First-principles data

According to PBEsol, rhombohedral Hg₃Mg₄S₃Te₄ (R3m) has a volume of 29 Å³ per atom.
At the PBEsol level, cubic Cu₆PbWSe₈ (F-43m) shows a volume of 22 Å³ per atom.
At the PET-OMAD-S (machine-learned potential) level, trigonal In₃Ga₂BN₆ (P3m1) shows a volume of 13 Å³ per atom.
Experimentally, C3H6NSb (C2/c) at ambient pressure has a volume of 12.48 Å³/atom (173 K, diffraction). At the rVV10 level, monoclinic C₃H₆NSb (C2/c) (under 3 GPa) shows a volume of 10 Å³ per atom.
According to vdW-DF2, tetragonal ZnScBi (P4/nmm) has a volume of 27 Å³ per atom.
According to r2SCAN, CoAl2SO8 (Cmmm) (-0.8% biaxial strain in the (001) plane) has a volume of 8 Å³ per atom.
In the lab, TaCo3 (Pm-3m) shows a volume of 12.36 Å³/atom (diffraction). At the PET-OMat-S (machine-learned potential) level, hexagonal TaCo₃ (P6₃/mmc) shows a volume of 12 Å³ per atom.
According to r2SCAN, rhombohedral Sc₄Ag₂CuAl (R-3m) has a volume of 19 Å³ per atom.
According to PET-OMat-S (machine-learned potential), Pb4SbAsBr2 (I-4m2) has a volume of 34 Å³ per atom.
At the mBEEF level, La2Zn2SiGe (P-6m2) shows a volume of 23 Å³ per atom.
At the PBEsol level, La2Pt3Hg3 (Amm2) (-0.8% biaxial strain in the (001) plane) shows a volume of 22 Å³ per atom.
At the r2SCAN level, cubic Li₂PtH₆ (Fm-3m) (uniaxial [110] strain of -1%) shows a volume of 8 Å³ per atom.
According to HSE06, tetragonal CaRuO₄ (I4₁/amd) has a volume of 15 Å³ per atom.
At the r2SCAN level, trigonal In₅AlP₄Sb₂ (P3m1) shows a volume of 28 Å³ per atom.
At the PBEsol level, rhombohedral ScBiFe₂O₆ (R3) (spins antiparallel between neighbouring (0001) planes) shows a volume of 11 Å³ per atom.
According to GFN1-xTB (tight binding), 1T-NbS₂ (under 2 GPa) has a volume of 15 Å³ per atom.
At the PBEsol level, tetragonal AgCu₂PSe₄ (P-42m) shows a volume of 27 Å³ per atom.
Experiment gives C16H11BrO (P21/c) at ambient pressure a volume of 10.64 Å³/atom (153 K, diffraction). At the rVV10 level, C16H11BrO (P21/c) (at 3 GPa) (remark: doubtful: the cell isn't fully relaxed) shows a volume of 9 Å³ per atom.
According to MACE-MPA-0 (machine-learned potential), monoclinic WNi₃ (P2₁/m) has a volume of 12 Å³ per atom.
According to r²SCAN+rVV10, orthorhombic PbSn₂S₃ (Immm) has a volume of 25 Å³ per atom.
Experiment gives C4H5BrClN3 (P-1) at ambient pressure a volume of 11.97 Å³/atom (158 K, diffraction). At the rVV10 level, triclinic C₄H₅BrClN₃ (P-1) (under 0.5 GPa) shows a volume of 11 Å³ per atom.
According to HSEsol, cubic Co₂MgSi (Fm-3m) has a volume of 11 Å³ per atom.
At the PBEsol level, monoclinic ordered YAuSi₀.₂₅Ge₀.₇₅ (Cm) (+2.4% (010) biaxial strain) shows a volume of 21 Å³ per atom.
According to PET-OMAD-S (machine-learned potential), trigonal In₄NPBi₂ (P3m1) has a volume of 26 Å³ per atom.
According to PBEsol, cubic BaTlO₃ (Pm-3m) has a volume of 16 Å³ per atom.
According to HSE06, monoclinic Mg₂Sn₃O₈ (C2/m) has a volume of 12 Å³ per atom.
According to MACE-MPA-0 (machine-learned potential), orthorhombic Ag₂ScInS₄ (P222₁) has a volume of 25 Å³ per atom.
At the EAM (force field) level, tetragonal Fe₄Ni₅ (I4/m) (under 15 GPa) shows a volume of 10 Å³ per atom.
At the rev-vdW-DF2 level, Pb5SnS5Te (P3m1) shows a volume of 28 Å³ per atom.
At the r2SCAN level, VFeNi4 (Cmmm) (remark: doubtful) shows a volume of 11 Å³ per atom.
According to LDA, hexagonal Ti₆GaSi (P-6m2) has a volume of 15 Å³ per atom.
At the HSE06 level, Nb3Ru3Ga2 (R3m) shows a volume of 15 Å³ per atom.